Computed values

formula, symmetry, functional, volume [Å³ per atom], measured
Ni2Pd5Au2, P-1, DFT-r2SCAN, 14.8, -
Y2Cu2SnGe, P3m1, DFT-r2SCAN, 20.2, -
Y3Ga2Sn3, Cmcm, DFT-r2SCAN, 24.1, -
ordered Zn2Ga2.5Al0.5, P-1, DFT-r2SCAN, 17.2, -
NbNiRuZn, I-4m2, DFT-r2SCAN, 13.8, -
Ce2ZrSe5, Pnma, DFT-r2SCAN, 24.9, -
Cr8Fe, I4/mmm, DFT-r2SCAN, 12.7, -
CsAuAsS3, C2/m, r2SCAN+rVV10, 28.2, -
NaAu3ZrSe4, P-43m, r2SCAN+rVV10, 26.3, -
AgCuTiTe3, C2/m, r2SCAN+rVV10, 24.6, -
BaRh3Ge2, Imma, DFT-r2SCAN, 18.2, -
C13H17BCl2N2, Cc, r2SCAN+rVV10, 9.7, -
Ba2AuZn6Al, C2/m, DFT-r2SCAN, 23.0, -
h-YbMnO3, -, r2SCAN+U, 12.0, "volume = 12.03 Å³/atom (293 K, diffraction)"
C4H3N2O3PZn, P21/c, r2SCAN+rVV10, 10.5, "volume = 11.05 Å³/atom (293 K, diffraction)"
SrRhCu3, Cmcm, DFT-r2SCAN, 17.0, -
SrCu2Al5, Immm, DFT-r2SCAN, 17.8, -
Ba4PtSn, C2/c, DFT-r2SCAN, 43.2, -
Mg3Pt12Cu, P4/mmm, DFT-r2SCAN, 15.0, -
Y3Cu2In3, P-62m, DFT-r2SCAN, 22.9, -
Ce4Ni6Al23, C2/m, DFT-r2SCAN, 16.6, -
ZnInON, Pmc21, DFT-r2SCAN, 13.8, -
Cu2FeO4, I41/amd, r2SCAN+U, 11.0, -
NiIr, C2/m, DFT-r2SCAN, 12.5, -